DFT results

compound, symmetry, case, experimental value, theory, result
KScTe2, R-3m, -, -, DFT (LDA), elastic constant C13 22.63 GPa; elastic constant C33 59.92 GPa; elastic constant C44 25.62 GPa; νH 0.243; longitudinal acoustic velocity (polycrystalline average) 3.795 km s⁻¹; transverse acoustic velocity vT in polycrystalline form 2.212 km s⁻¹
tetragonal NiAgRu2, "P4/mmm, no. 123", -, -, DFT-PBEsol, elastic constant C13 195.4 GPa; elastic constant C33 285.8 GPa; elastic constant C44 131.1 GPa; Drude plasma energy ħω_p averaged over directions 6.417 eV; Drude ħω_p (ab-plane component) 7.058 eV; intraband plasma frequency ωp (E ∥ c) 4.892 eV
tetragonal Ir2RhPt, "I4/mmm, no. 139", -, -, DFT-PBEsol, elastic constant C13 249.0 GPa; elastic constant C33 518.2 GPa; elastic constant C44 216.5 GPa; Drude plasma energy ħω_p averaged over directions 8.659 eV; Drude ħω_p (ab-plane component) 8.728 eV; intraband plasma frequency ωp (E ∥ c) 8.520 eV
hcp Mg, P63/mmc, -, "C13 20.8 GPa (hcp, single crystal, 298 K), C33 61.35 GPa (single crystal, 300 K), C44 16.4 GPa (experimental value quoted from the AIP Handbook), Poisson's ratio 0.28 (hcp, 298 K), longitudinal speed of sound 5770 m/s (mean value), transverse speed of sound 3132 m/s (polycrystal, 298 K, as-extruded, textured, shear polarised along extrusion direction, ultrasonic pulse)", DFT-PBEsol, elastic constant C13 21.98 GPa; elastic constant C33 73.25 GPa; elastic constant C44 19.88 GPa; νH 0.275; longitudinal acoustic velocity (polycrystalline average) 6.017 km s⁻¹; transverse acoustic velocity vT in polycrystalline form 3.351 km s⁻¹
stishovite (SiO2), P42/mnm, at 8 GPa, "SiO2 (stishovite (rutile structure), P42/mnm) at ambient pressure: C13 203 GPa (298 K), C33 776 GPa (298 K), C44 252 GPa (298 K); SiO2 (stishovite, P42/mnm) at ambient pressure: Poisson's ratio 0.217, longitudinal speed of sound 11.7 km/s (298 K, isotropic average from elastic moduli), transverse speed of sound 7.36 km/s (298 K, isotropic average from elastic moduli)", DFT-PBEsol, elastic constant C13 207.7 GPa; elastic constant C33 759.4 GPa; elastic constant C44 255.4 GPa; νH 0.228; longitudinal acoustic velocity (polycrystalline average) 12.00 km s⁻¹; transverse acoustic velocity vT in polycrystalline form 7.120 km s⁻¹
hexagonal NbB2, -, under 6 GPa, -, DFT-PBEsol, elastic constant C13 215.4 GPa; elastic constant C33 497.6 GPa; elastic constant C44 257.4 GPa; νH 0.212; longitudinal acoustic velocity (polycrystalline average) 9.471 km s⁻¹; transverse acoustic velocity vT in polycrystalline form 5.725 km s⁻¹
WC-type MoP, -, under 4 GPa, -, DFT-PBEsol, elastic constant C13 181.8 GPa; elastic constant C33 544.8 GPa; elastic constant C44 194.7 GPa; νH 0.251; longitudinal acoustic velocity (polycrystalline average) 7.780 km s⁻¹; transverse acoustic velocity vT in polycrystalline form 4.483 km s⁻¹
tetragonal K2CdCl4, "I4/mmm, no. 139", -, -, vdW-DF2, elastic constant C13 14.72 GPa; elastic constant C33 41.39 GPa; elastic constant C44 4.07 GPa; νH 0.353; longitudinal acoustic velocity (polycrystalline average) 3.604 km s⁻¹; transverse acoustic velocity vT in polycrystalline form 1.719 km s⁻¹